DFT results

| Compound | Space group | System | Theory | Remark | Result | expt. |
|---|---|---|---|---|---|---|
| orthorhombic As6Be3Ge2Si | Fdd2, no. 43 | - | r²SCAN+rVV10 | - | bulk modulus 81 GPa | - |
| cubic CoTe3 | Im-3, no. 204 | (110) face | r²SCAN+rVV10 | - | surface energy 0.38 J/m^2 | - |
| monoclinic CaFe16Ge7O32 | Cm, no. 8 | - | r²SCAN+U | the magnetic order is undecided | maximum local moment m_max 3.86 Bohr magnetons; volume magnetization μ0M 0.00 T; abs(P(EF)) 0.00 %; min(E_non-FM) − EFM -12 meV per magnetic atom | - |
| orthorhombic CsLiO4PRb | Pnma, no. 62 | - | DFT-HSE06 | - | theoretical smallest valence-to-conduction band separation at the same k-point 5.80 eV | - |
| HfZr3Pd2 | P4mm | - | r²SCAN, harmonic | - | minimum optical phonon frequency at q = 0 (r2SCAN, imaginary given as negative) 26 cm^-1; highest zone-centre mode frequency from r²SCAN, neglecting LO–TO splitting 224 cm^-1; DFT (r2SCAN) frequency of the lowest-lying period-doubling lattice mode (imaginary taken as negative) 13 cm^-1; r²SCAN minimum phonon frequency (negative if imaginary, otherwise set to 0) 0 cm^-1; r²SCAN maximum phonon frequency ω_max 224 cm^-1; average phonon frequency (r2SCAN) 128 cm^-1 | - |
| tetragonal Ga2GeN4Zn | I-4, no. 82 | - | DFT-HSE06 | - | theoretical VBM–CBM gap 2.87 eV | Ga2GeN4Zn (alloy, P63mc): band gap = 3.02 eV |
| orthorhombic As2Pd3Se4 | Pbca, no. 61 | - | DFT-PBEsol | - | volumetric mass density 7.65 g/cc; decomposition energy (negative if stable) 14 meV/atom; DOS(EF) 0.48 per eV per atom | - |
| orthorhombic CdIn2N4Si | Pmn21, no. 31 | - | DFT-r2SCAN | - | theoretical VBM–CBM gap 1.12 eV | - |
| tetragonal O26Sr23 | P4mm, no. 99 | - | DFT-r2SCAN | - | bulk modulus 82 GPa | - |
| orthorhombic MgPRh | Pnma, no. 62 | (112) face | DFT-r2SCAN | - | surface energy 1.00 J/m^2 | - |
| orthorhombic Ni6O8Ti | Cmcm, no. 63 | - | DFT-HSE06 | - | theoretical smallest valence-to-conduction band separation at the same k-point 4.24 eV; volumetric mass density 6.04 g/cc; decomposition energy (negative if stable) 37 meV/atom | - |
| PbPdO3 | R-3 | - | HSE06+D3 | - | ΔHf -0.58 eV per atom | - |
| monoclinic O11Pb2U3 | Cm, no. 8 | - | DFT-r2SCAN | - | theoretical smallest valence-to-conduction band separation at the same k-point 2.14 eV | - |
| trigonal Au2Zn | P-3m1, no. 164 | (0001) face | DFT-r2SCAN | - | work function φ 4.71 eV | - |
| trigonal O3W | P-3, no. 147 | - | DFT-r2SCAN | - | G 50 GPa; Young's modulus (Y) 132 GPa | - |
| rhombohedral B5Br3O6 | R-3c, no. 167 | - | DFT-HSE06 | - | theoretical smallest valence-to-conduction band separation at the same k-point 5.30 eV; theoretical band-gap energy (incl. SOC) 4.83 eV; volumetric mass density 2.45 g/cc; decomposition energy (negative if stable) 46 meV/atom | - |
| In4Sb3Se | I-42m | (114) surface | r²SCAN+rVV10 | - | surface energy 0.49 J/m^2 | - |
| tetragonal Cu2IrZn | P4/mmm, no. 123 | - | DFT-r2SCAN | - | volumetric mass density 12.68 g/cc; decomposition energy (negative if stable) 15 meV/atom; cohesive energy per atom 4.19 eV per atom; DOS(EF) 0.47 per eV per atom | - |
| Ru3Be | P63/mmc | - | DFT-r2SCAN | - | magnetic moment per atom 0.00 μB per atom | - |
| rhombohedral Ag14O37Sb12 | R3, no. 146 | - | DFT-HSE06 | - | theoretical VBM–CBM gap 1.19 eV | - |
| Ni9Pd2B10 | C2/m | - | DFT-r2SCAN | - | ΔHf -0.22 eV per atom | - |
| tetragonal LuN4Pa3 | P4/nmm, no. 129 | - | DFT-r2SCAN | - | cell volume per atom 14.7 Å³ per atom | - |
| CaBe3O4 | Pmn21 | - | DFT-r2SCAN | - | magnetic moment per atom 0.00 μB per atom | - |
| tetragonal Al7Cs2Ge3Ir4Ru8Si2 | I4/mmm, no. 139 | - | r²SCAN+rVV10 | - | bulk modulus 72 GPa | - |